DFT results

compound & symmetry & system & functional & computed smallest direct gap [eV] & expt. \\
\hline
lutetium trichloride (LuCl3) & - & sheet & HSE06 & 6.858 & - \\
tetragonal potassium tetrafluoroindate (KInF4) & I4/mcm, No. 140 & - & HSE06@PBE & 5.587 & - \\
B1 lead monotelluride & - & -1.5% isotropic strain within the (110) plane & PBE0@PBE & 1.575 & unstrained PbTe (rocksalt, Fm-3m): smallest direct gap = 0.32 eV (300 K, direct) \\
trigonal AlGa3P4 & P3m1, No. 156 & at the lattice parameters of Ga3AlAs4 & HSE06@PBE & 1.772 & - \\
CdGeI4 & - & sheet & HSE06 & 3.163 & - \\
RbH & Fm-3m & on the lattice of KH & AM05 & 2.618 & - \\
SiGe & Imm2 & - & PBEsol & 1.004 & - \\
monoclinic BiPN2Cl4 & Cm, No. 8 & - & LDA & 0.895 & - \\
tetragonal In5P4As & I-4, No. 82 & pressurized to 4 GPa & HSE06@PBE & 1.250 & - \\
tetragonal Zr3HfO8 & P-4m2, No. 115 & - & LDA & 4.077 & - \\
InGaN2 & P3m1 & - & PBE0 & 1.831 & In0.5Ga0.5N (alloy, wurtzite, P63mc): band gap = 1.75 eV (film, 295 K, optical absorption) \\
rhombohedral HgCdSSe & R3m, No. 160 & -3% isotropic strain within the (0001) plane & HSE06 & 0.761 & - \\
cubic aluminum monophosphide & - & - & PBE0@PBE & 4.640 & smallest direct gap = 3.6 eV (298 K, at zone centre) \\
thallium monoiodide (TlI) & - & sheet & HSE06@PBE & 3.344 & - \\
rhombohedral NbVLi2O6 & R-3, No. 148 & - & PBE & 1.478 & - \\
tetragonal TiAl2PbO6 & P4/mmm, No. 123 & pressurized to 2.5 GPa & mBJ & 1.102 & - \\
trigonal Sn2SSe3 & P-3m1, No. 164 & uniaxial [1-100] strain of +2% & HSE06@PBE & 1.462 & - \\
AgCoO2 & R-3m & +3% shear strain between [0001] and [11-20] & PBE & 0.548 & - \\
tetragonal ScSi2NbO8 & I-4m2, No. 119 & at the lattice parameters of LuSi2NbO8 & RPBE & 3.008 & - \\
orthorhombic GeSi5 & Imm2, No. 44 & pressurized to 8 GPa & PBE+SOC & 0.883 & - \\
SnGeC2O8 & Cmm2 & on the lattice of SnGeSi2O8 & PBE+rVV10L & 2.806 & - \\
CdCl2 & P-4m2 & - & GW (G₀W₀@LDA) & 5.182 & CdCl2 (R-3m): band gap = 6.4 eV (single crystal, near-normal-incidence reflectance) \\
Sr2HfSnO6 & C2/m & +2% biaxial strain in the (001) plane, other dimensions held & AM05 & 3.769 & - \\
ZrSiO4 & P-6m2 & on the lattice of GeSiO4 & HSE06 & 6.513 & - \\